First-principles data

Calculations on orthorhombic NbMoSi4 (Cmme, no. 67) with GGA-PBEsol yield a calculated band gap of 0.00 eV. With r²SCAN+rVV10, we obtain for tetragonal La3In4Cl (I4/mcm, no. 140) (-4.5% (100) biaxial strain) a calculated band gap of 0.00 eV. With r²SCAN, we obtain for MoSSe (P-6m2) (-0.8% biaxial strain in the (0001) plane) a calculated band gap of 0.87 eV. As measured, MoSSe (P3m1) has an optical gap of 1.78 eV (film, 1 layer, 0 K, photoluminescence of the neutral exciton). With r²SCAN, we obtain for rhombohedral TiTa3NbC5 (R3m, no. 160) (-1% [0001] uniaxial strain) a calculated band gap of 0.00 eV. With HSE06@PBE, we obtain for hexagonal SiO2 (P6322, no. 182) (at a pressure of 4 GPa) a calculated band gap of 7.40 eV. In the lab, SiO2 (quartz, P3121) at ambient pressure shows a band gap of 9.0 eV (approximate). With HSE06@PBE, we obtain for anatase HfO2 (I41/amd) a calculated band gap of 6.21 eV. Experimentally, HfO2 (phase not stated) has a band gap of 5.6 eV. With HSE06@PBE, we obtain for monoclinic Zn2SiGeP4 (Pc, no. 7) (+2.4% (010) biaxial strain) a calculated band gap of 1.62 eV. With GGA-PBEsol, we obtain for a sheet of MoSe2 (lattice fixed to that of MoS2) a calculated band gap of 1.38 eV. With HSEsol, we obtain for W2Mo2Se3Te5 (P3m1) a calculated band gap of 1.01 eV. With LAK, we obtain for NaCl-type VO (lattice fixed to that of VN) a calculated band gap of 0.00 eV. With PW91, we obtain for Al2O3 (R3m) a calculated band gap of 4.03 eV. Experimentally, Al2O3 (R-3c) has a band gap of 8.8 eV. Calculations on tetragonal Zn2SSe (P-4m2, no. 115) (+1.5% (001) biaxial strain) with rVV10 yield a calculated band gap of 1.14 eV. With HSE06@PBE, we obtain for tetragonal Ba2ZrSnO6 (P4/mmm, no. 123) ((100) biaxial strain, ε∥ = +3%, ε⊥ = 0) a calculated band gap of 3.19 eV. As measured, unstrained BaZr0.5Sn0.5O3 (alloy, Pm-3m) has a band gap of 4.2 eV (UV-vis diffuse reflectance at room temperature). Calculations on trigonal Hf2ZrBC2 (P3m1, no. 156) (+2% [0001] uniaxial strain) with GGA-PBEsol yield a calculated band gap of 0.00 eV. Calculations on monoclinic GeSi5N8 (Pm, no. 6) with DFT-LDA yield a calculated band gap of 4.00 eV. Calculations on cubic Cs2LiYCl6 (Fm-3m, no. 225) (at a pressure of 4 GPa) with PBE0 yield a calculated band gap of 7.02 eV. In experiments on Cs2LiYCl6 (Fm-3m) at ambient pressure, the band gap is 7.5 eV (estimate from optical spectroscopy). With GFN1-xTB (tight binding), we obtain for a sheet of WSeS a calculated band gap of 2.10 eV. With HSE, we obtain for rhombohedral KLiTa2O6 (R3, no. 146) ((0001) biaxial strain, ε∥ = +1.5%, ε⊥ = 0) a calculated band gap of 4.06 eV. Calculations on Cd2Zn2Se3Te (Pmm2) (+2.4% shear strain between [001] and [010]) with HSE06@PBE yield a calculated band gap of 1.13 eV. Calculations on Ga2AlAs3 (P3m1) (-2.4% biaxial strain in the (10-10) plane) with HSE yield a calculated band gap of 1.42 eV. With HSE06@PBE, we obtain for rhombohedral Tl3AsSe3 (R3m, no. 160) (-2% (10-10) biaxial strain) a calculated band gap of 1.30 eV. Experimentally, unstrained Tl3AsSe3 (R3m) has a band gap of 1.3 eV. Calculations on TiWC (P3m1) with rVV10 yield a calculated band gap of 0.00 eV. With PBE+D3+SOC, we obtain for rhombohedral Cd2SnGeO6 (R3, no. 146) (-1% (0001) biaxial strain) a calculated band gap of 0.57 eV. Calculations on cubic Ca3PCl3 (sheared by +1.2% between the [110] and [001] axes) with PBE+D3 yield a calculated band gap of 1.76 eV.